## Sn2GeSi in P-4m2, uniaxial ε_[001] = +3%, ε⊥ = 0
RPBE results
strain-induced change in total energy: 6.273 meV atom⁻¹
uniaxial stress σ (positive in tension): 2.259 GPa

## MgZn2S3 in I-4m2
DFT (PBEsol) results
wavenumber of the lowest-lying optical phonon at the Brillouin zone centre (negative if imaginary): 84.67 cm⁻¹
direction-averaged lattice contribution to the thermal conductivity at room temperature: 15.91 W/(m K)
lattice thermal conductivity perpendicular to the c axis at room temperature: 17.66 W/(m K)
κl,avg (300 K, no isotope scattering): 16.52 W/(m K)

## NiAs-type IrSn, biaxial ε∥ = +1.6%, (0001) plane
DFT (PBEsol) results
phonon-limited basal-plane resistivity at room temperature: 8.345 μΩ-cm
phonon-limited electrical resistivity ρc at room temperature: 17.27 μΩ-cm
λep: 0.314
electronic mean free path at room temperature: 11.49 nm

## RbAgBr2 in P4/mmm
DFT (PBE) results
remark: doubtful: the cell and its end members may not have kept one structure
excess enthalpy over a mechanical mixture of Fm-3m RbBr and Fm-3m AgBr: 148.3 meV atom⁻¹

## Pb2STe in R-3m
DFT (PBEsol) results
remark: doubtful
orientationally averaged effective hole mass (harmonic average): 0.105 m₀

## BaSr3N2Br2 in Pm
DFT (PBEsol) results
remark: doubtful
orientationally averaged effective hole mass (harmonic average): 6.228 m₀

## Cu3Al in Pm-3n
EAM (force field) results
V/N: 13.4 Å^3/atom

## WPdSi in F-43m
PW91 results
computed band gap: 0.00 eV

## TiMoGe in P3m1
DFT (PBEsol) results
V/N: 16.1 Å^3/atom

## CaAl2Ga2 in P-3m1
PET-OMAD-S (machine-learned potential) results
bulk modulus: 47 GPa

## Ruddlesden-Popper strontium orthotitanate
WC results
orientationally averaged effective hole mass (harmonic average): 1.422 m₀

## LiBGeO4 in I-4, at 6 GPa
DFT (PBEsol) results
lattice constant a: 4.426 Å
length of lattice vector c: 6.774 Å
D_calc: 3.863 g/cm³
mean NN distance: 1.573 Å
shortest B–X distance (X in the first shell): 1.467 Å
longest B–neighbour distance in the first coordination sphere: 1.467 Å
experiment: LiBGeO4 (I-4) at ambient pressure: a = 4.502, c = 6.901 Å (diffraction)